First-principles data

| Formula | Symmetry | Case | Method | Remark | Result | experimental value |
|---|---|---|---|---|---|---|
| AsO8SbSrZr | Cm | - | AM05 | doubtful | hole effective mass (harmonic mean over directions) 4.380 mₑ | - |
| Li2MgS3SeZr | Pm | - | PBEsol | - | bulk modulus B_0 54 GPa | - |
| C38H22 | P21/c | - | rVV10 | doubtful: the cell isn't fully relaxed | volume 10.3 Å³ per atom | volume 10.64 Å³/atom (173 K, diffraction) |
| MgO6Zn5 | C222 | (010) plane strained biaxially by +1.6%, remaining dimensions unchanged | vdW-DF-cx | - | hole effective mass (harmonic mean over directions) 0.620 mₑ | - |
| Cs4O4Sn | C2/m | - | MACE-MPA-0 (machine-learned potential) | doubtful: it relaxed to a cell whose proportions differ from the given one's by over 8% | formation energy -1.37 eV/atom | - |
| AlTi2W | P4/mmm | - | PET-MAD-S 1.6 (machine-learned potential) | - | bulk modulus B_0 140 GPa | - |
| Pb2Pt5Sc | I4/mmm | - | r²SCAN | - | volumetric mass density 14.38 g/cm3; nearest-neighbor distance averaged over all atoms 2.796 angstrom; unit-cell parameter a 3.939 angstrom; c 21.36 angstrom; mean Pb-site bond distance (CN = 12) 3.522 angstrom | - |
| Ca4O2TeSe | Amm2 | - | r²SCAN | - | E_onset (α = 10 μm⁻¹) 3.423 eV; optical reflectance for 589 nm light 16.29 %; index of refraction n for 589 nm light 2.353; 589 nm extinction coefficient 0.001; index of refraction n for 193 nm light 1.854; 193 nm extinction coefficient 1.876 | - |
| Sr3C | Cmme | at 2 GPa | CHGNet 0.3.0 (machine-learned potential) | - | volume 31.9 Å³ per atom | - |
| As4S3Te3 | - | ultrathin sheet, in-plane strain: -3%, biaxial | PBEsol | - | strain energy 10.23 meV per atom; average in-plane stress σ_2D (+ tensile, − compressive) -2.075 N/m | - |
| CuTe | P4/nmm | - | LDA | - | average DOS within approximately ±0.2 eV of the Fermi level 0.567 states/eV per atom; mean Fermi speed 5.431 10⁵ m/s | - |
| GeMn3Sn2 | P6/mmm | spin-restricted | MGGAC | - | average DOS within approximately ±0.4 eV of the Fermi level 1.249 states/eV per atom | - |
| HgB2C8N8 | P-3m1 | at 1.5 GPa | rev-vdW-DF2 | - | electron effective mass 1.23 mₑ | - |
| Mo5Ti3 | P4/mmm | +2.4% equibiaxial strain in (110) | EAM (force field) | - | volume 16.6 Å³ per atom | - |
| Nb4Se8Te2Ti | P3m1 | - | LAK | doubtful: it includes the strain energy of another functional's geometry | formation energy -0.82 eV/atom | - |
| CaCd2Cs2Te4 | C2/m | - | LDA | - | calculated band gap 1.34 eV | - |
| CMgNi2Ru | P4/mmm | - | r²SCAN | - | bulk modulus B_0 206 GPa | - |
| MgLi2SiTe4 | I-42m | - | PBEsol | - | 193 nm extinction coefficient 2.356 | - |
| CLi2N2 | I4/mmm | - | LDA | without LO-TO splitting | maximum zone-center phonon frequency (no LO-TO splitting) 2096 cm-1 | highest zone-centre phonon 2035 cm⁻¹ (powder, diffuse-reflectance FTIR) |
| AlInSe3 | R3m | - | r2SCAN+D3(BJ) | - | elastic stiffness coefficient c13 13.82 GPa; elastic stiffness coefficient c33 44.19 GPa; elastic stiffness coefficient c44 10.86 GPa; VRH Poisson's ratio 0.283 | - |
| CaF2 | Fm-3m | -1% [111] uniaxial strain | r²SCAN | - | hole effective mass (harmonic mean over directions) 1.983 mₑ; strain energy 0.402 meV per atom; uniaxial tensile stress (negative in compression) -0.958 GPa | - |
| CoNi2Si4 | R-3m | - | r²SCAN | - | elastic stiffness coefficient c33 337.9 GPa; elastic stiffness coefficient c44 114.4 GPa; VRH Poisson's ratio 0.326; v_L (polycrystal) 7.054 km s⁻¹; transverse elastic wave velocity in the polycrystal 3.586 km s⁻¹; elastic-constant Debye temperature T_D 512.9 K | - |
| CO2 | Pa-3 | - | r2SCAN+rVV10 | doubtful: it includes the strain energy of another functional's geometry | formation energy -1.36 eV/atom | - |
| Cs2F6KTi | Fm-3m | (111) plane strained biaxially by -2.25%, remaining dimensions unchanged | MS-PBEl | - | net magnetic moment μ 0.10 μB per atom | - |
| Ca7In3O2 | Cmmm | - | r²SCAN | - | average DOS within approximately ±0.4 eV of the Fermi level 0.298 states/eV per atom | - |
| AsCaCu | P-6m2 | - | PET-OMAD-S (machine-learned potential) | - | lowest zone-center optical phonon frequency (negative if imaginary) 102.1 cm-1 | - |
| AlNb2O8V | Cm | AFM stacking of FM (010) layers | HSE06 | - | calculated band gap 2.73 eV | - |
| Al3GaMg2Te8 | C2 | - | PBEsol | - | volume 31.7 Å³ per atom | - |
| NaO12Pb4Ta3 | Im-3m | keeping the NaBa4Ta3O12 lattice | HSE06+BSE | - | real part of the complex refractive index at 589 nm with excitonic effects 2.664 | - |
| CoRh2Si | I4/mmm | - | MVS | - | net magnetic moment μ 0.66 μB per atom | - |
| NpPt | Cmcm | (001) plane strained biaxially by +3%, remaining dimensions unchanged | PBEsol | - | lowest zone-center optical phonon frequency (negative if imaginary) 43.60 cm-1 | - |
| FePb4 | P4/mcc | - | HSE06 | doubtful | formation energy 0.15 eV/atom | - |